{"formula": "ordered Mg0.25Zn0.75O", "sg": "Amm2", "xc": "PBEsol", "a-axis length [Å]": 3.264, "b-axis length [Å]": 7.797, "unit-cell edge length c [Å]": 7.791, "ρ [g cm⁻³]": 4.765, "mean NN distance [Å]": 1.944}
{"formula": "LiIr", "sg": "P-6m2", "experiment": "a = 2.65, c = 4.399 Å (hexagonal, isostructural to LiRh (P-6m2), powder XRD)", "xc": "PBE", "a-axis length [Å]": 2.666, "unit-cell edge length c [Å]": 4.392, "Ir-site bond length averaged over the 12 nearest neighbours [Å]": 2.674}
{"formula": "MnCo2", "sg": "P-3m1", "case": "5 GPa", "xc": "LDA", "a-axis length [Å]": 2.381, "unit-cell edge length c [Å]": 5.853, "ρ [g cm⁻³]": 9.983, "mean NN distance [Å]": 2.369, "minimum distance from Mn to its nearest neighbors [Å]": 2.369, "first-shell Mn bond distance (max.) [Å]": 2.381}
{"formula": "Ni3Fe", "sg": "R-3m", "case": "-2.4% uniaxial strain parallel to [0001]", "xc": "PBEsol", "a-axis length [Å]": 2.474, "unit-cell edge length c [Å]": 23.60, "ρ [g cm⁻³]": 9.232, "mean NN distance [Å]": 2.430, "minimum distance from Fe to its nearest neighbors [Å]": 2.429, "first-shell Fe bond distance (max.) [Å]": 2.474}
{"formula": "boron carbide (B13C2)", "experiment": "a = 5.633, c = 12.164 Å (rhombohedral, 300 K, X-ray diffraction); B6.5C (alloy, R-3m): density = 2.44 g/cm³ (X-ray)", "xc": "r2SCAN", "a-axis length [Å]": 5.648, "unit-cell edge length c [Å]": 12.09, "ρ [g cm⁻³]": 2.454, "mean NN distance [Å]": 1.635, "minimum distance from C to its nearest neighbors [Å]": 1.436, "first-shell C bond distance (max.) [Å]": 1.606}
{"formula": "LaScO3", "sg": "C2/m", "case": "-1.5% isotropic strain within the (100) plane", "experiment": "unstrained LaScO3 (perovskite, Pnma): density = 5.786 g/cm³ (from unit-cell volume)", "xc": "r2SCAN", "a-axis length [Å]": 13.76, "b-axis length [Å]": 3.833, "unit-cell edge length c [Å]": 6.096, "ρ [g cm⁻³]": 4.799, "mean NN distance [Å]": 2.100, "minimum distance from Sc to its nearest neighbors [Å]": 1.986}
{"formula": "TaNbC", "sg": "P3m1", "case": "-0.75% isotropic strain within the (0001) plane", "xc": "PBEsol", "a-axis length [Å]": 3.079, "unit-cell edge length c [Å]": 4.957, "ρ [g cm⁻³]": 11.66, "mean NN distance [Å]": 2.172, "minimum distance from Ta to its nearest neighbors [Å]": 2.170, "first-shell Ta bond distance (max.) [Å]": 2.170}
{"formula": "Ni2AlAs", "sg": "Pmc21", "case": "-2% biaxial strain in the (010) plane", "xc": "PBE", "a-axis length [Å]": 3.523, "b-axis length [Å]": 5.836, "unit-cell edge length c [Å]": 5.212, "ρ [g cm⁻³]": 6.798, "mean NN distance [Å]": 2.354, "minimum distance from Al to its nearest neighbors [Å]": 2.394}
{"formula": "Ni3Ag3GaBi", "sg": "Pmm2", "case": "5 GPa", "xc": "PBEsol", "a-axis length [Å]": 3.977, "b-axis length [Å]": 5.503, "unit-cell edge length c [Å]": 5.557, "ρ [g cm⁻³]": 10.63, "mean NN distance [Å]": 2.554, "minimum distance from Ag to its nearest neighbors [Å]": 2.606}
{"formula": "ordered HfS1.75Se0.25", "sg": "P3m1", "xc": "PBE+D3(BJ)", "a-axis length [Å]": 7.238, "unit-cell edge length c [Å]": 5.827, "ρ [g cm⁻³]": 6.391, "mean NN distance [Å]": 2.547, "minimum distance from S to its nearest neighbors [Å]": 2.534, "first-shell S bond distance (max.) [Å]": 2.549}
{"formula": "CuPt-ordered Ga0.5Al0.5As", "sg": "R3m", "case": "0.5 GPa", "xc": "PBE", "a-axis length [Å]": 4.050, "unit-cell edge length c [Å]": 19.83, "ρ [g cm⁻³]": 4.361, "mean NN distance [Å]": 2.477, "minimum distance from Al to its nearest neighbors [Å]": 2.475, "first-shell Al bond distance (max.) [Å]": 2.477}
{"formula": "Bi3SbTe6", "case": "2D sheet", "xc": "r2SCAN", "a-axis length [Å]": 4.374, "b-axis length [Å]": 7.589, "mean NN distance [Å]": 3.058, "geometric thickness (center to center of the outermost atoms) [Å]": 7.518, "minimum distance from Te to its nearest neighbors [Å]": 2.944, "first-shell Te bond distance (max.) [Å]": 3.306}
{"formula": "AgCu", "sg": "P3m1", "case": "-2.25% isotropic strain within the (11-20) plane", "experiment": "unstrained AgCu (amorphous): density = 9.75 g/cm³ (metallic glass)", "xc": "r2SCAN", "a-axis length [Å]": 2.743, "unit-cell edge length c [Å]": 8.605, "ρ [g cm⁻³]": 9.906, "mean NN distance [Å]": 2.567, "minimum distance from Cu to its nearest neighbors [Å]": 2.457, "first-shell Cu bond distance (max.) [Å]": 2.849}
{"formula": "scheelite-type YVO4", "experiment": "a = 5.04, c = 11.24 Å (powder, X-ray diffraction); YVO4 (I41/amd): density = 4.22 g/cm³ (298 K)", "xc": "PBEsol", "a-axis length [Å]": 5.009, "unit-cell edge length c [Å]": 11.13, "ρ [g cm⁻³]": 4.850, "mean NN distance [Å]": 1.828}
{"formula": "Li2TiWO6", "sg": "R3", "xc": "PBE", "a-axis length [Å]": 5.111, "unit-cell edge length c [Å]": 13.71, "ρ [g cm⁻³]": 5.486, "mean NN distance [Å]": 1.891}
{"formula": "ordered W0.75Mo0.25O3", "sg": "Pmm2", "case": "+1.5% isotropic strain within the (001) plane", "xc": "PBE", "a-axis length [Å]": 5.427, "b-axis length [Å]": 10.86, "unit-cell edge length c [Å]": 3.962, "ρ [g cm⁻³]": 5.968, "mean NN distance [Å]": 1.847, "minimum distance from W to its nearest neighbors [Å]": 1.776}
{"formula": "alpha-quartz SiO2", "experiment": "a = 4.913, c = 5.405 Å (low quartz (α quartz)), density = 2.65 g/cm³ (α-quartz (low quartz))", "xc": "PBEsol", "a-axis length [Å]": 4.958, "unit-cell edge length c [Å]": 5.453, "ρ [g cm⁻³]": 2.578, "mean NN distance [Å]": 1.621, "minimum distance from O to its nearest neighbors [Å]": 1.621, "first-shell O bond distance (max.) [Å]": 1.625}
{"formula": "ordered Hf0.25Zr0.5Ti0.25O2", "sg": "Cm", "case": "-0.75% isotropic strain within the (010) plane", "xc": "r2SCAN", "a-axis length [Å]": 11.03, "b-axis length [Å]": 3.979, "unit-cell edge length c [Å]": 7.827, "ρ [g cm⁻³]": 5.549, "mean NN distance [Å]": 2.001, "minimum distance from Ti to its nearest neighbors [Å]": 1.910}
{"formula": "ZrS", "sg": "P4/nmm", "experiment": "a = 3.55, c = 6.31 Å (tetragonal)", "xc": "r2SCAN", "a-axis length [Å]": 3.600, "unit-cell edge length c [Å]": 5.556, "ρ [g cm⁻³]": 5.685, "mean NN distance [Å]": 2.618, "minimum distance from Zr to its nearest neighbors [Å]": 2.618, "first-shell Zr bond distance (max.) [Å]": 2.876}
{"formula": "PtPdNi2Ge4", "sg": "Pm", "xc": "PBEsol", "a-axis length [Å]": 5.518, "b-axis length [Å]": 3.566, "unit-cell edge length c [Å]": 5.962, "ρ [g cm⁻³]": 10.04, "mean NN distance [Å]": 2.412, "lattice parameter β (conventional cell) [degrees]": 90.03}
{"formula": "Ta5NbN3", "sg": "Cm", "case": "+1% biaxial strain in the (001) plane", "xc": "r2SCAN", "a-axis length [Å]": 5.343, "b-axis length [Å]": 9.282, "unit-cell edge length c [Å]": 4.902, "ρ [g cm⁻³]": 14.20, "mean NN distance [Å]": 2.156, "minimum distance from Ta to its nearest neighbors [Å]": 2.148}
{"formula": "Cs2NaBiCl6", "sg": "P4/mmm", "case": "at 8 GPa", "xc": "r2SCAN", "a-axis length [Å]": 7.133, "unit-cell edge length c [Å]": 5.138, "ρ [g cm⁻³]": 4.514, "mean NN distance [Å]": 2.719, "Bi-site bond length averaged over the 6 nearest neighbours [Å]": 2.572}
{"formula": "TaMoN2", "sg": "P3m1", "case": "+1% uniaxial strain parallel to [0001]", "xc": "r2SCAN", "a-axis length [Å]": 2.882, "unit-cell edge length c [Å]": 11.65, "ρ [g cm⁻³]": 12.09, "mean NN distance [Å]": 2.190, "minimum distance from Mo to its nearest neighbors [Å]": 2.145, "first-shell Mo bond distance (max.) [Å]": 2.250}
{"formula": "Er2Ni2Tl", "sg": "P4/mbm", "xc": "PBE", "a-axis length [Å]": 7.451, "unit-cell edge length c [Å]": 3.552}